Simulation summary

r²SCAN gives RbKBi2F8 (C2/m) an E_f of -2.75 eV/atom.
PET-OMAD-S (machine-learned potential) gives the potassium rhodium selenide KRhSe2 (No. 166) an E_f of -0.72 eV/atom.
r²SCAN gives CsVOBrCl3 (P1) (+2% biaxial strain in the (100) plane, other dimensions held) (remark: without LO-TO splitting) a top zone-centre optical mode of 1067 1/cm.
GGA-PBEsol predicts that B4PAsSb2 (No. 25) has a volume per atom of 15.0 A^3/atom.
GGA-PBEsol gives the hafnium nitride Hf4N (No. 221) a density of states N(E) averaged over approximately E_F ± 0.2 eV of 0.809 states/eV per atom, a modulus of rigidity (Hill average) of 91.31 GPa, a VRH Young's modulus of 230.2 GPa, an elastic tensor component C11 of 260.5 GPa, an elastic tensor component C12 of 110.0 GPa and an elastic tensor component C44 of 103.9 GPa.
optB88-vdW predicts that TiMoNiAl (F-43m) has a lowest Γ-point phonon frequency excluding acoustic modes (imaginary reported as negative) of 171.8 1/cm.
HSE12s predicts that B2AsSb (No. 160) (+3% uniaxial strain parallel to [1-100]) has a calculated band-gap energy of 1.00 eV.
HISS predicts that NaLi2Zr3Rh3Sn3 (No. 44) has a calculated E_g (direct) of 1.816 eV.
PET-OMat-S (machine-learned potential) gives ordered CaIn1.5Ga0.5Te4 (No. 6) a lowest Γ-point phonon frequency excluding acoustic modes (imaginary reported as negative) of 22.09 1/cm.
GGA-PBEsol predicts that the scandium indium nitride Sc2InN3 (No. 164) has an E_f of -1.32 eV/atom.
HSE06+D3(BJ) predicts that 2H-tantalum diselenide (No. 194) has a lowest Γ-point phonon frequency excluding acoustic modes (imaginary reported as negative) of 22.64 1/cm.
HSE06+D3 gives the magnesium aluminum selenide Mg2Al2Se5 (No. 164) a unit cell dimension a of 3.861 Å, a lattice parameter c of 16.14 Å, a crystallographic density D_x of 3.964 g/cm³ and a mean nearest-neighbour (NN) spacing of 2.451 Å. In experiments on Mg2Al2Se5 (P-3m1), a = 3.88 Å.